Simulation summary

Compound; Symmetry; Case; measured; Theory; Remark; Result
orthorhombic Ta2V3; Fmmm; -; -; DFT-r2SCAN; without LO-TO splitting; top zone-centre optical mode 250 cm-1
rock-salt strontium sulphide; -; -; volume = 27.26 Å³/atom (diffraction); PET-MAD-S 1.6 (machine-learned potential); -; atomic volume 27.7 Å3/atom
tetragonal CuCd2AlS4; I-4; same cell size and shape as CuHg2AlS4; -; DFT-HSE06; -; theoretical E_g (direct) 2.196 eV
orthorhombic ordered Cd0.5Hg0.25Zn0.25Te0.5Se0.25S0.25; Pmm2; -; -; DFT-r2SCAN; -; "hole effective mass m_h* harmonically averaged over directions 0.529 m_e; highest phonon frequency at q = 0 for the cell used in the calculation 256.1 cm-1; energy of mixing ΔE_mix (reference states: Cd2HgZnSe3S and Cd2HgZnTe3S, both in space group Pmm2) 14.75 meV atom⁻¹"
trigonal Hf2SnS3Se3; P3m1; biaxial ε_∥ = +3%, (0001) plane; -; vdW-DF-C09; -; "strain energy 18.54 meV atom⁻¹; average in-plane normal stress (+ tensile, − compressive) 4.114 GPa"
orthorhombic MgZrTiO5; Cmc21; -; -; DFT-PBEsol; -; "transverse sound velocity v_t of the polycrystalline aggregate 3.977 km/s; Debye temperature from elastic constants 573.9 K"
In4AlPAs4; I-4m2; -; -; DFT-HSE06; doubtful: it includes the strain energy of another functional's geometry; ΔE_f -0.40 eV per atom
Pt3Au6ZnHg2; Cmm2; -2% biaxial strain in the (100) plane; -; PET-OMat-S (machine-learned potential); -; minimum optical phonon frequency ω_min at the Γ point (imaginary modes negative) 40.55 cm-1
orthorhombic RhPtZnIn; Pmmm; -; -; DFT-r2SCAN; -; "electron-phonon interaction constant lambda 0.159; average distance an electron travels between collisions at 300 K 25.32 nm"
cubic YZrLi2; Fm-3m; -; -; DFT-r2SCAN; -; ΔE_f 0.34 eV per atom
Ba2Pd3; Immm; -; -; DFT-r2SCAN; without LO-TO splitting; top zone-centre optical mode 151 cm-1
tetragonal Hf3NbRu2Zn2; I4mm; -; -; PET-OMAD-S (machine-learned potential); -; ΔE_f -0.33 eV per atom
Sc2SnTe4; Cmmm; -; -; HSE12; -; theoretical E_g 0.00 eV
L12 CrPt3; Pm-3m; -0.75% biaxial strain in the (001) plane; unstrained CrPt3 (Cu3Au type, Pm-3m): saturation moment per atom = 0.545 μB (0 K, ordered state); r2SCAN+SOC; -; magnetic moment per atom 0.75 μB/atom
CrTiSi3C5; P3m1; -; -; DFT-HSE06; -; magnetic moment per atom 0.20 μB/atom
SnSi7; Cm; -; -; DFT-r2SCAN; -; atomic volume 21.7 Å3/atom